DFT results

Formula	Space group	Case	Theory	Result	expt.
Cs2HfI6	Fm-3m	-	DFT (PBEsol)	ρ_calc 5.239 g cm⁻³; mean NN distance 3.103 Å; cell length a 11.52 Å; mean distance between the hafnium site and the 6 closest atoms 2.826 Å	a = 11.609 Å (crystal structure determination)
La1 Li1 O7 Sb2	#119	-	r2SCAN meta-GGA	ρ_calc 5.575 g cm⁻³; mean NN distance 2.030 Å; cell length a 3.892 Å; c lattice constant 19.71 Å; mean distance between the antimony site and the 5 closest atoms 1.975 Å	-
C5 Mo2 Ta1 W2	#156	P3m1-ordered, unlike-pair fraction 7%	DFT (PBEsol)	ρ_calc 12.72 g cm⁻³; mean NN distance 2.186 Å; cell length a 2.919 Å; c lattice constant 28.32 Å	-
Nb1 Si2 Y1	#26	-	DFT (PBE)	ρ_calc 5.447 g cm⁻³; mean NN distance 2.594 Å; cell length a 3.817 Å; unit-cell edge length b 5.392 Å; c lattice constant 7.051 Å; mean distance between the yttrium site and the 7 closest atoms 2.833 Å	-